Task: estimate the DFT-PBEsol result for a neutral Cu interstitial in HgZnS2 in P63mc (32-atom cell).
Answer: maximum change in position of a host atom 0.174 angstrom

Q: What does DFT (LDA) give for the neutral palladium vacancy in Zn3Pd in P-6m2, hexagonal (supercell size: 36 atoms)?
A: The density of states N(E) averaged over approximately EF ± 0.4 eV is 0.357 states/eV per atom.

Task: estimate the DFT-PBE result for lead at the strontium position in Sr2BaP2O8 in R-3m, rhombohedral (1 of 4 replaced).
Answer: cell length a 5.536 angstrom, unit-cell parameter c 20.57 angstrom, average distance from the impurity site to the 10 nearest atoms 2.794 angstrom and per-atom volume change ΔV/V0 0.947 %

Task: estimate the r2SCAN+rVV10 result for a sheet of WMoSe4 in Pm (4 layers) (remark: doubtful).
Answer: ionization potential 5.17 eV

Q: What does rev-vdW-DF2 give for the neutral sulfur vacancy in MoNbS2Se2 in P-6m2, hexagonal (24-atom cell, chemical potentials of the pure elements) (remark: doubtful: it includes the strain energy of another functional's geometry)?
A: The E_form is 2.96 eV.

Task: estimate the PET-OMat-S (machine-learned potential) result for the (0001) face of 4H-elemental silver in P6_3/mmc, hexagonal (7.0 Å thin film).
Answer: γ_surf 0.72 J/m²
When Ag (Fm-3m) is measured, the mean surface energy is 1.14 J/m².

Task: estimate the DFT-PBE result for the (0 0 1) face of orthorhombic indium monosulfide in Pnnm, orthorhombic (5.9 Å thin film).
Answer: calculated Eg 0.98 eV
Experimentally, bulk InS (Pnnm) has a band gap of 1.9 eV (single crystal, 300 K, optical measurements).

Task: estimate the DFT-PBE result for the (1 0 0) face of Si2CN4 in Aea2, orthorhombic (11.1 Å thin film).
Answer: calculated Eg 3.73 eV